DFT results

crystal & space group & theory & volume per atom [Å3/atom] & experiment \\
\hline
TlNaCl$_{4}$ & I4$_{1}$/a, #88 & TM & 25.6 & - \\
scheelite calcium tungstate & - & DFT-PBEsol & 12.8 & volume = 13.03 Å³/atom (diffraction) \\
AuKS$_{3}$ & C2/c, #15 & r²SCAN+D3(BJ)-ATM & 26.0 & - \\
Au4In4Te7Se & Cm & DFT-PBEsol & 32.5 & - \\